Calculated properties

OFR2 predicts that Zr2TaMoGe2 (Pmc21) (remark: doubtful: it includes the strain energy of another functional's geometry) has a ΔH_f of -0.7 eV atom⁻¹.
r2SCAN meta-GGA gives MnTiCu (P4/nmm) a ΔH_f of 0.2 eV atom⁻¹.
r2SCAN+rVV10 gives CSe₂ (P4₂/mnm) (initial symmetry P42/mnm) a ΔH_f of 0.7 eV atom⁻¹.
r2SCAN meta-GGA gives a sheet of NbMoS₄ a ΔH_f of -1.1 eV atom⁻¹.
When Ca2Nb2O7 (P21) is measured, the formation enthalpy is -3346 kJ/mol (298.15 K). DFT (PBEsol) gives Ca₂Nb₂O₇ (C2/m) a ΔH_f of -3.0 eV atom⁻¹.
DFT-LDA predicts that MgHg3STe3 (R3m) has a ΔH_f of -0.3 eV atom⁻¹.
r2SCAN meta-GGA predicts that Fe₂PtNi₃ (P4/mmm) (remark: doubtful: it includes the strain energy of another functional's geometry) has a ΔH_f of -0.1 eV atom⁻¹.
r2SCAN meta-GGA predicts that Mn4CoNi15 (P4/mmm) (remark: doubtful: it includes the strain energy of another functional's geometry) has a ΔH_f of -0.2 eV atom⁻¹.